First-principles data

- rhombohedral MnPtO3 (No. 148): mBEEF net spin moment 0.00 Bohr magnetons per atom
- tetragonal HgHf2Ti (No. 123): WC (remark: doubtful) density of electronic states g(E) within roughly 0.2 eV on either side of the Fermi level 0.964 states/eV per atom
- tetragonal In2B3N5 (No. 119), pressure: 2 GPa: r2SCAN+D3(BJ) (remark: doubtful) ε(0) 19.2
- CsLaIn2I6 (R3), +1.6% biaxial strain in the (0001) plane: PBEsol mean atomic volume 48.6 Å3/atom
- BaAu2SiSe4 (I222): r2SCAN theoretical bandgap energy 1.14 eV
- hexagonal Sb2Te (No. 164), (10-10) in-plane biaxial strain of +1.5%: r2SCAN+D3(BJ) c lattice constant 18.03 angstrom, density ρ 6.364 g cm⁻³, mean NN distance 2.972 angstrom, d_min(Sb–first shell) 2.900 angstrom, longest center-to-vertex distance in the Sb coordination polyhedron 3.176 angstrom, lattice strain Δd/d_0 of the (10-10) planes -1.192 %; vs experiment: unstrained Sb2Te (P-3m1): a = 4.272, c = 17.633 Å
- cubic indium mononitride: PET-OMat-S (machine-learned potential) orientation-averaged phonon thermal conductivity at 300 K 115.3 W/mK, mean phonon thermal conductivity κ_ph at 300 K, excluding phonon-isotope scattering 117.2 W/mK; vs experiment: InN (P63mc): thermal conductivity = 120 W/(m K) (295 K)
- rhombohedral Nb2TiMo4 (No. 160): SevenNet-l3i5 (machine-learned potential) lowest ω_opt(Γ) (< 0 if imaginary) 105.7 cm-1